First-principles data

beta-NbPt3 by r²SCAN → a-axis lattice constant 4.898 Å, length of lattice vector b 5.571 Å, lattice constant c 9.347 Å, D_calc 17.97 g/cm³, ⟨dNN⟩ 2.759 Å, angle between the a and c axes of the conventional cell 100.6 degrees; vs measured: b = 5.537 Å (on the paper's own axes)
BaSr2GaO4F (#140) by HSE → a-axis lattice constant 6.915 Å, lattice constant c 11.44 Å, D_calc 5.649 g/cm³, ⟨dNN⟩ 2.186 Å
Tl2PbBr4 (#12), under uniaxial strain of -3.6% in the [100] direction by HSE → a-axis lattice constant 14.44 Å, ⟨dNN⟩ 3.117 Å, minimum first-shell distance around Br 3.002 Å, largest Br–ligand distance in the first coordination shell 3.698 Å
CO2 (#205), pressurized to 4 GPa by HSE06+D3 → a-axis lattice constant 5.229 Å, D_calc 2.045 g/cm³, ⟨dNN⟩ 1.159 Å, minimum first-shell distance around O 1.159 Å, largest O–ligand distance in the first coordination shell 1.159 Å, relative change in volume ΔV/V0 -21.29 %; vs measured: CO2 (cubic, CO2 type, Pa-3) at ambient pressure: a = 5.575 Å (83 K); CO2 (solid, Pa-3) at ambient pressure: density 1.56 g/cm³ (solid)
ordered CaGa3Si0.5Ge0.5 (#38) by r²SCAN → a-axis lattice constant 6.339 Å, length of lattice vector b 6.318 Å, lattice constant c 10.04 Å, D_calc 4.947 g/cm³, ⟨dNN⟩ 2.663 Å
Sc3Ni2Ag (P4/mmm) by r²SCAN → a-axis lattice constant 3.197 Å, lattice constant c 10.02 Å, D_calc 5.839 g/cm³, ⟨dNN⟩ 2.769 Å, minimum first-shell distance around Ag 2.971 Å, largest Ag–ligand distance in the first coordination shell 3.447 Å
BeHg4Se5 (#82) by r²SCAN → a-axis lattice constant 9.409 Å, lattice constant c 5.994 Å, D_calc 7.550 g/cm³, ⟨dNN⟩ 2.461 Å, minimum first-shell distance around Be 2.256 Å, largest Be–ligand distance in the first coordination shell 2.256 Å
MgIrSn2 (#63), under uniaxial strain of +3% in the [001] direction by r²SCAN → a-axis lattice constant 4.042 Å, length of lattice vector b 9.781 Å, lattice constant c 8.361 Å, D_calc 9.121 g/cm³, ⟨dNN⟩ 2.756 Å, minimum first-shell distance around Ir 2.738 Å
ordered In0.5Ga0.5P0.25As0.75 (#216) by r²SCAN → a-axis lattice constant 11.69 Å, D_calc 5.202 g/cm³, ⟨dNN⟩ 2.487 Å
Mn3Pt (#221), ferromagnetic alignment by GGA-PBEsol → a-axis lattice constant 3.590 Å, D_calc 12.91 g/cm³, ⟨dNN⟩ 2.539 Å
Hf3Mo2C2N3 (R3m) by r²SCAN → a-axis lattice constant 3.230 Å, lattice constant c 38.08 Å, D_calc 11.49 g/cm³, ⟨dNN⟩ 2.196 Å, minimum first-shell distance around N 2.185 Å, largest N–ligand distance in the first coordination shell 2.491 Å
LaNiSb (#194) by r²SCAN → a-axis lattice constant 4.399 Å, lattice constant c 8.521 Å, D_calc 7.428 g/cm³, ⟨dNN⟩ 2.798 Å, minimum first-shell distance around Sb 2.540 Å, largest Sb–ligand distance in the first coordination shell 2.540 Å; vs measured: a = 4.406, c = 8.396 Å (X-ray powder diffraction)